Calculated properties

According to DFT (PBEsol), MoVC2 (P-3m1) has an electron-phonon resistivity at 300 K of 34.1 μΩ cm.
According to DFT (PBEsol), WMo (P21/m) (on the lattice of TiMo) has an electron-phonon resistivity at 300 K of 5.5 μΩ cm.
At the DFT (PBEsol) level, WC-type NbN (remark: doubtful) shows an electron-phonon resistivity at 300 K of 30.4 μΩ cm. In experiments on NbN (cubic, Fm-3m), the resistivity is 58 μΩ cm.
At the DFT (PBEsol) level, Hf2Ge (I4/mcm) (+1.2% biaxial strain in the (001) plane) (remark: doubtful) shows an electron-phonon resistivity at 300 K of 27.3 μΩ cm. As measured, unstrained Hf2Ge (I4/mcm) has a resistivity of 40 μΩ cm (polycrystal, 293 K, four-probe).
According to r2SCAN meta-GGA, CsCl-type YZn (-1.5% uniaxial strain along [001]) has an electron-phonon resistivity at 300 K of 41.4 μΩ cm. In experiments on unstrained YZn (β' (ordered beta-brass type), Pm-3m), the resistivity is 30 μΩ cm (single crystal, 298 K, approximate value).
According to DFT (PBEsol), B1 YSe (remark: doubtful) has an electron-phonon resistivity at 300 K of 30.1 μΩ cm.
At the DFT (PBEsol) level, TaNbN (P4/nmm) shows an electron-phonon resistivity at 300 K of 25.9 μΩ cm.
At the DFT (PBEsol) level, hcp Y (P63/mmc) shows an electron-phonon resistivity at 300 K of 51.0 μΩ cm. As measured, it has a resistivity of 59.6 μΩ cm (hcp, 298 K).
At the DFT (PBEsol) level, Ta2GeSi3 (P4mm) shows an electron-phonon resistivity at 300 K of 10.4 μΩ cm. In experiments on TaGe0.5Si1.5 (alloy, P6222), the resistivity is 73 μΩ cm (298 K).
According to DFT (PBEsol), C54 TiSi2 (Fddd) has an electron-phonon resistivity at 300 K of 10.9 μΩ cm. In the lab, it shows a resistivity of 16.1 μΩ cm.
At the r2SCAN meta-GGA level, B1 ZrC shows an electron-phonon resistivity at 300 K of 18.1 μΩ cm. When it is measured, the resistivity is 42 μΩ cm (298 K).
According to DFT (PBEsol), Ta2NbCN2 (Amm2) has an electron-phonon resistivity at 300 K of 21.9 μΩ cm.
According to r2SCAN meta-GGA, WNbMo2 (Fm-3m) (on the lattice of TaNbMo2) has an electron-phonon resistivity at 300 K of 5.5 μΩ cm.
According to DFT (PBEsol), B2 YCu has an electron-phonon resistivity at 300 K of 17.4 μΩ cm.
At the DFT (PBEsol) level, WC-type MoP (+0.75% uniaxial strain along [1-100]) shows an electron-phonon resistivity at 300 K of 10.3 μΩ cm.
According to DFT (PBEsol), hcp Mg has an electron-phonon resistivity at 300 K of 3.8 μΩ cm. In experiments on it, the resistivity is 4.47 μΩ cm (pure).
According to DFT (PBEsol), AgAl3 (Cmmm) has an electron-phonon resistivity at 300 K of 5.6 μΩ cm.
At the DFT (PBEsol) level, rock salt SnAs (Fm-3m) (+2% uniaxial strain along [001], other dimensions held) shows an electron-phonon resistivity at 300 K of 8.9 μΩ cm. Experimentally, unstrained SnAs (Fm-3m) has a resistivity of 50 μΩ cm (298 K).
According to r2SCAN meta-GGA, tetragonal NiZn has an electron-phonon resistivity at 300 K of 3.9 μΩ cm.
At the r2SCAN meta-GGA level, YB2 (P6/mmm) (on the lattice of LuB2) shows an electron-phonon resistivity at 300 K of 12.1 μΩ cm. Experimentally, unstrained YB2 (P6/mmm) has a resistivity of 39 μΩ cm (298 K).
According to r2SCAN meta-GGA, ZrNbC2 (P4/mmm) (1 + 1 superlattice) has an electron-phonon resistivity at 300 K of 26.4 μΩ cm. In experiments on Zr0.5Nb0.5C (alloy, Fm-3m), the resistivity is 68 μΩ cm (before irradiation).
At the DFT (PBEsol) level, RhCuAl2 (P3m1) (on the lattice of AgCuAl2) shows an electron-phonon resistivity at 300 K of 16.2 μΩ cm.
At the r2SCAN meta-GGA level, Pt (Fm-3m) shows an electron-phonon resistivity at 300 K of 10.4 μΩ cm. In the lab, it shows a resistivity of 9.8 μΩ cm (293 K, conductivity).
At the DFT (PBEsol) level, Hf2CuAl (P4/mmm) (on the lattice of Ti2CuAl) shows an electron-phonon resistivity at 300 K of 15.9 μΩ cm.
According to DFT (PBEsol), hcp Re (P63/mmc) (at 5 GPa) has an electron-phonon resistivity at 300 K of 11.6 μΩ cm. In experiments on Re (P63/mmc) at ambient pressure, the resistivity is 17.2 μΩ cm (polycrystal, 273 K, handbook value).
According to r2SCAN meta-GGA, hexagonal VB2 has an electron-phonon resistivity at 300 K of 8.1 μΩ cm. When it is measured, the resistivity is 16 μΩ cm.
At the DFT (PBEsol) level, TaMo3 (Cmmm) shows an electron-phonon resistivity at 300 K of 5.2 μΩ cm.
According to DFT (PBEsol), HfZr2AlN4 (I-4m2) has an electron-phonon resistivity at 300 K of 15.1 μΩ cm.
According to DFT (PBEsol), Li3Zn2 (R-3m) has an electron-phonon resistivity at 300 K of 13.8 μΩ cm.
According to DFT (PBEsol), B2 RhAl (Pm-3m) (at 1.5 GPa) has an electron-phonon resistivity at 300 K of 4.2 μΩ cm.
According to DFT (PBEsol), TaNbC2 (P-4m2) has an electron-phonon resistivity at 300 K of 20.6 μΩ cm.
According to DFT (PBEsol), WTaC2 (Imm2) (on the lattice of WMoC2) has an electron-phonon resistivity at 300 K of 25.0 μΩ cm.